Computed values

Pb8PdZn (C222), +0.8% biaxial strain in the (010) plane; PET-OMAD-S (machine-learned potential); atomic volume 28 Å3/atom
TaWSe2Te2 (P-6m2), -2% uniaxial strain along [1-100]; rev-vdW-DF2; atomic volume 23 Å3/atom
In5PSb4 (R3m); PW91; atomic volume 35 Å3/atom
MoSSe (P3m1), -0.75% biaxial strain in the (0001) plane; PBE+D3(BJ); atomic volume 18 Å3/atom
BaLaO6Ti2 (Fm-3m); DFT (r2SCAN); atomic volume 12 Å3/atom
Ta2Nb2WC5 (R-3m), -1% biaxial strain in the (0001) plane; DFT (r2SCAN); atomic volume 11 Å3/atom
ZrTi3O8 (Cm), -3% biaxial strain in the (100) plane; DFT-PBE; atomic volume 13 Å3/atom
Sn3SiO8 (R-3), +2.4% biaxial strain in the (0001) plane; MACE-MPA-0 (machine-learned potential); atomic volume 11 Å3/atom
AlCoMnTa (F-43m), +1.5% uniaxial strain along [110]; PW91; atomic volume 13 Å3/atom
Hf4Zr2C3N3 (Cm), -2.4% biaxial strain in the (010) plane; MACE-MPA-0 (machine-learned potential); atomic volume 12 Å3/atom
BN2Sb (P3m1); SevenNet-l3i5 (machine-learned potential); atomic volume 11 Å3/atom
AsCrCuI (R3m), +3% biaxial strain in the (0001) plane; DFT-PBE; atomic volume 23 Å3/atom
AlGe2O6Ta (Fm-3m); DFT-PBEsol; atomic volume 11 Å3/atom
Al2O6PbZr (P4/mmm); DFT (r2SCAN); atomic volume 10 Å3/atom
N6Nb5Zr (Cmmm); optB88-vdW; atomic volume 11 Å3/atom
Al4Ba (I4/mmm), +1.5% biaxial strain in the (001) plane; DFT-PBEsol; atomic volume 23 Å3/atom
CLi (Immm), +2% biaxial strain in the (010) plane; PBEsol+D3(BJ); atomic volume 11 Å3/atom; vs expt.: unstrained CLi (Immm): volume = 11.99 Å³/atom (diffraction)
Cd2S2SeZn (I-4m2), +1% biaxial strain in the (001) plane; DFT (r2SCAN); atomic volume 24 Å3/atom
MgGeO3 (R32), +2.4% biaxial strain in the (0001) plane; DFT-PBEsol; atomic volume 10 Å3/atom; vs expt.: unstrained MgGeO3 (C2/c): volume = 10.88 Å³/atom (293 K, diffraction)
FeNi2O6Sb (R3), +2% biaxial strain in the (0001) plane; PET-OMat-S (machine-learned potential); atomic volume 11 Å3/atom
AgInS (Cmme); DFT-PBE; atomic volume 32 Å3/atom
GeNb3SnV3 (Pmm2), -2.4% uniaxial strain along [010]; PET-OMat-S (machine-learned potential); atomic volume 16 Å3/atom
SiC (silicon carbide) (P63/mmc); DFT-PBE; atomic volume 8 Å3/atom; vs expt.: SiC (R3m): volume = 10.35 Å³/atom (diffraction)
Pb2STe (Fmmm), at 4 GPa; PET-OMAD-S (machine-learned potential); atomic volume 26 Å3/atom